First-principles data

## cubic ZrPd<sub>8</sub>In<sub>7</sub> (Pm-3m)
r2SCAN results
net spin moment: 0.0 μB/atom

## Ni2Se (P4/nmm)
r2SCAN results
volume per atom: 13 Å3/atom

## orthorhombic ZrNb<sub>2</sub>C<sub>2</sub> (Immm)
r2SCAN results
formation energy per atom: -0.7 eV/atom

## tetragonal Bi<sub>2</sub>NiO<sub>6</sub> (P4<sub>2</sub>/mnm), gap: HSE06, wavelength: 279, period: 112, width: 34, height: 169
r2SCAN+U with the gap of HSE06, with independent particles results
279 nm refractive index (RI) of the film: 2.33
film extinction coefficient at 279 nm: 0.89

## wurtz-stannite Ag<sub>2</sub>CdGeS<sub>4</sub>(110) surface
r2SCAN+rVV10 results
specific surface energy: 0.4 J/m²

## triclinic BaGa<sub>2</sub>SiS<sub>6</sub> (P1)
r2SCAN with independent particles and HSE06's gap, at 589 nm results
double refraction at 589 nm (if that is longer than the direct-gap wavelength): 0.050
sub-direct-gap refractive index n(589 nm): 2.36

## tetragonal ScInS<sub>3</sub> (I4<sub>1</sub>/amd)
DD-RSH-CAM with spin-orbit coupling results
calculated band gap E<sub>g</sub>: 2.9 eV

## MgAs2 (C2/m)
r2SCAN results
calculated band gap E<sub>g</sub>: 0.0 eV

## B3 AlAs
full matrix elements in PBEsol, on HSE06's bands results
hole mobility μ<sub>h</sub> (full matrix elements): 200 cm²/(V s)

## Al2GeTe (I-42d)
r2SCAN results
bulk modulus B: 56 GPa

## A15 Nb3Ge (Pm-3n), (221) surface
r2SCAN results
WF: 3.8 eV

## tetragonal ZrTa<sub>2</sub>N (P4/nmm)
r2SCAN results
spin polarization of the current (negative for minority spin): 0.00 %
smallest principal plasma frequency: 3.84 eV
ħω_p (largest principal component): 4.83 eV
bulk resistivity times mean free path, ρ<sub>0λ</sub>: 11.6 10⁻¹⁶ Ω m²
best-axis ρλ product: 10.6 10⁻¹⁶ Ω m²
ρλ along the worst axis: 14.4 10⁻¹⁶ Ω m²

## monoclinic Ag<sub>2</sub>MgSiS<sub>4</sub> (Pc)
HSE06 results
calculated direct band gap: 3.30 eV

## monoclinic SrBON(001) surface (P2<sub>1</sub>/c)
r2SCAN results
specific surface energy: 0.9 J/m²

## tetragonal Fe<sub>5</sub>Pt<sub>4</sub> (I4/mmm)
r2SCAN results
elastic shear modulus: 64 GPa
modulus of elasticity in tension: 174 GPa

## orthorhombic Sc<sub>3</sub>Se (Cmcm)
r2SCAN results
formation energy per atom: -0.9 eV/atom

## trigonal Sc<sub>2</sub>ZrC<sub>2</sub> (P-3m1)
r2SCAN results
elastic shear modulus: 67.3 GPa
modulus of elasticity in tension: 167 GPa

## TlV3O8 (P21/m)
r2SCAN results
elastic shear modulus: 15 GPa
modulus of elasticity in tension: 39 GPa

## monoclinic SnNbO<sub>4</sub>(401) surface (Cm)
r2SCAN results
specific surface energy: 0.7 J/m²

## monoclinic Hf<sub>5</sub>TiC<sub>6</sub> (C2/m)
r2SCAN results
formation energy per atom: -1.0 eV/atom

## YPdAu2 (P4/mmm)
r2SCAN results
net spin moment: 0.0 μB/atom

## rhombohedral Hf<sub>2</sub>ZrN<sub>2</sub> (R-3m)
r2SCAN results
bulk modulus B: 217 GPa

## monoclinic Cd<sub>2</sub>Sn<sub>2</sub>SbP<sub>3</sub> (C2)
r2SCAN results
phonon thermal conductivity κ<sub>ph</sub> in the direction where it is highest, from the Boltzmann equation with r2SCAN at 300 K: 9.80 W/(m·K)

## tetragonal AgGaS<sub>2</sub>
DD-r2SCANH with spin-orbit coupling results
calculated band gap E<sub>g</sub>: 2.6 eV
expt.: band gap 2.73 eV